DFT results

| Compound | Space group | Case | Functional | Remark | Result | lab value |
|---|---|---|---|---|---|---|
| ordered CGe1.5Si3.5 | Cm, #8 | - | DFT (PBEsol) | - | atomic volume 17.4 Å^3/atom | - |
| WNi2Al | Fm-3m, #225 | at the lattice parameters of TiNi2Al | DFT (PBEsol) | - | elastic constant C44 119.2 GPa; maximum site-projected spin moment 0.000 μB; isotropic Poisson ratio (VRH) 0.393 | - |
| SiC | P3m1, #156 | - | DFT (PBEsol) | - | crystal density 3.101 g/cm^3; average distance from each atom to its closest neighbor 1.807 Å; length of lattice vector a 2.834 Å; length of lattice vector c 12.35 Å; average C-site bond length (4 nearest neighbors) 1.755 Å | SiC (6H, P63mc): density 3.22 g/cm³ (ceramic, 298 K, hot-pressed SiC-N grade, minor sintering additives, about 0.6 wt% O) |
| ordered InP0.125As0.875 | I-42m, #121 | P = 1 GPa | DFT (PBEsol) | - | length of lattice vector a 6.034 Å; length of lattice vector c 24.10 Å; crystal density 5.579 g/cm^3; average distance from each atom to its closest neighbor 2.597 Å; minimum distance from P to its nearest neighbors 2.552 Å; first-shell P bond distance (max.) 2.552 Å | - |
| RuIrCo | P3m1, #156 | (0001) biaxial strain, ε∥ = -2.25%, ε⊥ = 0 | DFT (PBEsol) | - | N(E) within ~0.4 eV of EF 1.152 states/eV per atom; maximum site-projected spin moment 1.153 μB; E_strained − E_unstrained 36.07 meV/atom; ⟨σ∥⟩ (tension positive) -21.25 GPa | - |
| BiSbSe3 | - | sheet | DFT-LDA | - | E_form -0.22 eV per atom | - |
| Mo3SnS8 | P-6m2, #187 | - | rev-vdW-DF2 | - | atomic volume 18.9 Å^3/atom | - |
| MgSnO2 | Pm, #6 | - | PBE+D3(BJ) | - | atomic volume 15.8 Å^3/atom | - |
| Pb2MgSe2Te | P-3m1 | +1.6% uniaxial strain along [0001] | HSE06@PBE | - | theoretical minimum direct band gap 1.289 eV | - |
| PtS | P42/mmc | +0.75% biaxial strain in the (001) plane | DFT (PBEsol) | doubtful | theoretical minimum direct band gap 0.540 eV | PtS (tetragonal, B17, P42/mmc): band gap 0.64 eV (polycrystal, thermal gap, p-type) |
| LiPdFeF6 | P-31c | - | PBE+U | - | E_form -2.37 eV per atom | - |
| Li2CaGeO4 | I-42m, #121 | (001) biaxial strain, ε∥ = -1.5%, ε⊥ = 0 | HSE06@PBE | - | theoretical minimum direct band gap 6.390 eV | - |
| ordered InP0.2As0.8 | Cm, #8 | - | GFN1-xTB (tight binding) | - | atomic volume 27.8 Å^3/atom | - |
| Na4ZrCO6 | C2 | - | PBE0@PBE | - | theoretical minimum direct band gap 5.950 eV | - |
| bcc Fe | Im-3m | +1.5% biaxial strain in the (001) plane | SevenNet-l3i5 (machine-learned potential) | - | E_strained − E_unstrained 1.751 meV/atom; ⟨σ∥⟩ (tension positive) 1.698 GPa | - |
| Ga6P5As | P3m1, #156 | at the lattice parameters of In6P5As | DFT (PBE) | - | average distance from each atom to its closest neighbor 2.584 Å; average Ga-site bond length (4 nearest neighbors) 2.596 Å | - |
| AlGa2N3 | Cc, #9 | [100] axis strained uniaxially by -1% | PBE0@PBE | - | theoretical energy band gap 4.48 eV | AlGa2N3 (alloy, P63mc): band gap 4.09 eV (film, photoluminescence peak) |
| PbZnSe2 | P-6m2 | - | rVV10 | doubtful: the gap is so narrow that the bands may be crossed or inverted | theoretical minimum direct band gap 0.111 eV | - |
| Hf2ZrSe6 | - | sheet | DFT (PBEsol) | - | CBM depth below vacuum 5.10 eV | - |
| TaWMoN3 | P3m1, #156 | - | r2SCAN meta-GGA | doubtful: it includes the strain energy of another functional's geometry | E_form -0.64 eV per atom | - |
| PbCdS2 | P3m1, #156 | - | DFT-LDA | - | theoretical energy band gap 0.89 eV | - |
| CdI2-type HfS2 | - | (0001) in-plane biaxial strain of -2.4% | HSE06@PBE | - | theoretical energy band gap 1.49 eV | unstrained HfS2 (P-3m1): band gap 1.96 eV (indirect) |
| Sr5Ta2V2O15 | P-3m1 | - | PBE+U | - | net magnetic moment μ 0.00 Bohr magnetons per atom | - |
| Co10NiCu | P3m1, #156 | (0001) in-plane biaxial strain of -1.6% | MACE-MPA-0 (machine-learned potential) | - | E_strained − E_unstrained 7.906 meV/atom; ⟨σ∥⟩ (tension positive) -7.583 GPa | - |
| Bi2FeAlO6 | R3, #146 | (11-20) in-plane biaxial strain of +2.4% | revTPSS | - | net magnetic moment μ 0.50 Bohr magnetons per atom | - |
| KScSn2O6 | Pmm2, #25 | - | PBE+U | - | CBM effective mass 0.30 m_e | - |
| Hf2Zr5N7 | C2/m, #12 | (010) in-plane biaxial strain of +2.4% | PET-OMat-S (machine-learned potential) | - | E_strained − E_unstrained 17.88 meV/atom; ⟨σ∥⟩ (tension positive) 9.954 GPa | - |
| CoPt2Ni2Si4 | P3m1 | - | DFT (PBE) | - | E_form -0.31 eV per atom | - |
| Mn2HgGe | Pmmm, #47 | - | DFT (PBEsol) | doubtful: it includes the strain energy of another functional's geometry | E_form 0.20 eV per atom | - |
| ordered W0.6Mo0.4N | P-6m2, #187 | [11-20] axis strained uniaxially by +0.8% | PET-MAD-S 1.6 (machine-learned potential) | - | E_strained − E_unstrained 0.677 meV/atom; axial stress under uniaxial loading (tensile positive) 2.855 GPa | - |
| In2Ga3Al3N8 | Pm | Pm order with 67% unlike pairs | DFT-LDA | doubtful: it includes the strain energy of another functional's geometry | E_form -0.88 eV per atom | - |
| MgHg5S3Se3 | P3m1, #156 | - | r2SCAN meta-GGA | doubtful | E_form -0.43 eV per atom | - |